Simulation summary

DFT-HSE06 gives Ba2Li2STeF2 [P4mm] a calculated band gap E_g of 3.49 eV.
DFT-HSE06 predicts that MgBe4SSe4 [R3m] (+1% biaxial strain parallel to (10-10)) has a calculated band gap E_g of 2.96 eV.
DFT-r2SCAN gives cubic barium disilicide (remark: without LO-TO splitting) a highest-frequency Γ mode without LO–TO splitting of 351 cm-1. As measured, BaSi2 (orthorhombic, Pnma) has a highest zone-centre phonon of 486 cm⁻¹ (film, Raman microscopy).
DFT-r2SCAN predicts that Ga6AlInAs7Sb [Cm] (-0.5% [001] uniaxial strain) has a longest center-to-vertex distance in the Sb coordination polyhedron of 2.738 Å and an average lateral strain of 0.113 %.
mBEEF predicts that intermetallic Fe10SnPb [C2/m] has a net magnetic moment μ of 2.18 μB/atom.
DFT-r2SCAN gives MgIn2Se2Te2 [C2] (-3.6% biaxial strain parallel to (001)) a m_h* (harmonic average over directions) of 0.281 m₀, an elastic strain energy of 17.49 meV per atom and an avg. in-plane stress (+ = tension) of -2.435 GPa.
r2SCAN+rVV10 gives Zr2V2PtSe10 [P3m1] (on the lattice of Zr2Sn2PtSe10) a DOS near E_F (about ±0.4 eV) of 0.388 states/eV per atom, a spin polarization near the Fermi level of 70.47 % and a largest local spin magnetic moment μ_spin of 1.649 Bohr magnetons.
DFT-r2SCAN predicts that Sr2PbB3P3O15 [C2] (+3% uniaxial strain along [100]) (remark: doubtful) has an effective mass of electrons of 2.81 m₀.
DFT-PBEsol gives intermetallic TaMnPd6 [P4/mmm] (remark: without LO-TO splitting) a highest-frequency Γ mode without LO–TO splitting of 218 cm-1.
PBEsol+SOC gives Hf4Fe3Pt [P4/mmm] a DOS near E_F (about ±0.2 eV) of 0.569 states/eV per atom.
PET-OMat-S (machine-learned potential) gives intermetallic HfCr2In [P4/mmm] (remark: not the ground state) a G_Hill of 60.22 GPa, a modulus of elasticity (Hill average) of 151.6 GPa, an elastic constant C11 of 174.6 GPa, an elastic constant C12 of 51.95 GPa, an elastic constant C13 of 86.79 GPa and an elastic constant C33 of 144.2 GPa.
DFT-r2SCAN predicts that intermetallic WRu2Pt [Amm2] (under biaxial strain of -3% in the (001) plane, other dimensions fixed) has a mean nearest-neighbour distance of 2.607 Å, a shortest W–neighbor distance in the first coordination shell of 2.564 Å and a longest center-to-vertex distance in the W coordination polyhedron of 2.887 Å.
DFT-HSE06 predicts that intermetallic WCu [Pmma] (at the lattice parameters of WIr) has a DOS near E_F (about ±0.2 eV) of 0.483 states/eV per atom and a mean Fermi velocity ⟨v_F⟩ of 5.450 10⁵ m/s.
PET-OMat-S (machine-learned potential) predicts that Lu6In2N [Fm-3m] (on the lattice of Sc6In2N) has an isotropic aggregate V_P of 4.151 km s⁻¹, an isotropic aggregate V_S of 2.308 km s⁻¹ and a θ_D from elastic constants of 279.5 K.
DFT-PBEsol predicts that In2B2PSb3 [R3m] has an atomic volume of 22.3 Å³ per atom.
DFT-HSE06 predicts that Hf3TaSiGe [Ama2] (remark: doubtful: it includes the strain energy of another functional's geometry) has a total energy with respect to the C2-ordered phase of -1.267 meV per atom.